Q: What does hybrid DFT (HSE06) give for BaCN2 (I4/mcm)?
A: The theoretical smallest direct gap is 4.03 eV and the theoretical band gap in the presence of spin-orbit coupling is 3.86 eV.

Task: estimate the r2SCAN+rVV10 result for Na2LuBiTe4 (P2/c).
Answer: cell volume per atom 31 Å³ per atom

Task: estimate the DFT (r2SCAN) result for Hf3Ni3Sb4 (I-43d).
Answer: formation energy from the elements -0.6 eV/atom

Task: estimate the DFT (r2SCAN) result for RuTeS (Pbca).
Answer: cell volume per atom 19 Å³ per atom

Q: What does hybrid DFT (HSE06) give for MgSiSeS2 (Cmc2_1)?
A: The theoretical energy gap is 3.2 eV.

Q: What does DFT (PBEsol) give for a neutral vacancy on the N sublattice in KZr2N3 (I4/mmm)?
A: The change in total supercell magnetisation on introducing a vacancy is 0.00 μB.

Task: estimate the RPBE result for the (101) surface of LaNiGa (Pnma) (remark: on (101), next to Ga, La and Ni).
Answer: dissociative adsorption barrier of gas-phase N2 (RPBE) 0.42 eV, RPBE activation energy for N2* dissociation 0.85 eV, RPBE transition-state energy for N2 dissociation 0.42 eV and dissociative chemisorption energy of N2 with fragments on neighbouring sites at the RPBE level -1.14 eV

Task: estimate the r2SCAN+U result for NiMoO(PO4)2 (Pnma).
Answer: theoretical energy gap 1.4 eV

Q: What does r2SCAN+rVV10 give for KSiB3 (R-3m)?
A: The ρ is 2.59 g/cm³, the energy relative to competing phases is -1 meV/atom and the cohesion energy is 5.03 eV/atom.

Q: What does DFT (r2SCAN) give for the (10-11) surface plane of AlB2-type LuB2?
A: The surface energy σ is 2.2 J m⁻².

Q: What does DFT (r2SCAN) give for CaCo2B2 (Fddd)?
A: The formation energy from the elements is -0.3 eV/atom.

Q: What does DFT (r2SCAN) give for the (20-1) surface plane of Y2ThNi2 (C2/m)?
A: The surface energy σ is 1.1 J m⁻².

Task: estimate the DFT (r2SCAN) result for ZnInAlO4 (Cmcm).
Answer: shear modulus 70 GPa and Young's modulus 185 GPa

Task: estimate the DFT (r2SCAN) result for the (31-2) surface plane of Y5SiTe4 (C2/m) (remark: on (31−2), N next to Y, H to Si and Y).
Answer: r2SCAN E_act for surface dissociation of NH3 (gas-phase initial state) 0.04 eV, kinetic barrier to dissociation of surface-bound NH3 with the r2SCAN meta-GGA 1.07 eV and TS energy for NH3 bond scission calculated with the r2SCAN meta-GGA 0.04 eV

Q: What does DFT (r2SCAN) give for the (100) surface of Cu2BeSnS4 (I-4)?
A: The surface energy σ is 0.9 J m⁻².

Q: What does r2SCAN+D4 give for Cd(NH3)2F2 (C2/m)?
A: The shear modulus is 11 GPa and the Young's modulus is 31 GPa.

Task: estimate the DFT (r2SCAN) result for the (211) surface of Tb2Ge2O7 (Fd-3m) (remark: 4f levels left out).
Answer: VBM depth below vacuum 5.8 eV

Task: estimate the DFT (r2SCAN) result for ScNbC2 (I4_1/amd).
Answer: ρ 5.74 g/cm³, energy relative to competing phases 15 meV/atom, cohesion energy 7.14 eV/atom and density of states at the Fermi level 0.14 per eV per atom

Task: estimate the hybrid DFT (HSE06) result for SrLaMgSbO6 (P2_1).
Answer: theoretical smallest direct gap 5.63 eV, ρ 6.16 g/cm³ and energy relative to competing phases -36 meV/atom

Q: What does DFT (r2SCAN) give for KHf5Ta3Sb4S24 (P312)?
A: The K0 is 17 GPa.

Q: What does DFT (r2SCAN) give for CoRh2Zn (Fm-3m)?
A: The magnetic moment per atom is 1.0 μ_B/atom.

Q: What does r2SCAN+rVV10 give for Li2SrAl2O2N2 (P42/m)?
A: The magnetic moment per atom is 0.0 μ_B/atom.

Task: estimate the DFT (r2SCAN) result for the (001) surface of Ba3CaSn2RuO10 (P-1) (remark: on (001), O next to Ba and Ca, H to O).
Answer: final-state energy for H2O dissociation onto adjacent sites (r2SCAN) -1.47 eV

Task: estimate the DFT (r2SCAN) result for InHf4N3 (P63/mmc).
Answer: cell volume per atom 14 Å³ per atom

Q: What does hybrid DFT (HSE06) give for LiBiO2 (Ibam)?
A: The theoretical smallest direct gap is 3.41 eV, the theoretical band gap in the presence of spin-orbit coupling is 3.21 eV, the ρ is 7.06 g/cm³ and the energy relative to competing phases is 9 meV/atom.

Q: What does r2SCAN+rVV10 give for RbY2InSe4 (R-3m)?
A: The ρ is 4.95 g/cm³, the energy relative to competing phases is 18 meV/atom and the cohesion energy is 4.64 eV/atom.

Q: What does a hybrid's calculation of manganese's light (HSE06 ΔSCF on r2SCAN+U's structure, scaled to measurement) give for LuZnBe(PO4)F4 (I-4m2)?
A: The photon energy of Mn(II) emission is 2.61 eV.

Task: estimate the the study of doping limits (r2SCAN+rVV10, against HSE06's band edges) result for ordered ZrTe0.25Se1.75 (P3m1).
Answer: VBM-referenced Fermi energy at the hole-doping limit 0.33 eV and n-type dopability limit below the conduction-band minimum (CBM) -0.97 eV

Task: estimate the DFT (r2SCAN) result for TiWC2 (P4/mmm).
Answer: cell volume per atom 10 Å³ per atom

Q: What does r2SCAN+rVV10 give for Cs2CaMgCl6 (Fm-3m)?
A: The formation energy from the elements is -2.5 eV/atom.

Task: estimate the r2SCAN+rVV10 result for LiYS2 (Pmmn).
Answer: magnetic moment per atom 0.0 μ_B/atom

Q: What does DFT (r2SCAN) give for La2O2Te (I4/mmm)?
A: The ρ is 6.47 g/cm³, the energy relative to competing phases is -219 meV/atom and the cohesion energy is 6.46 eV/atom.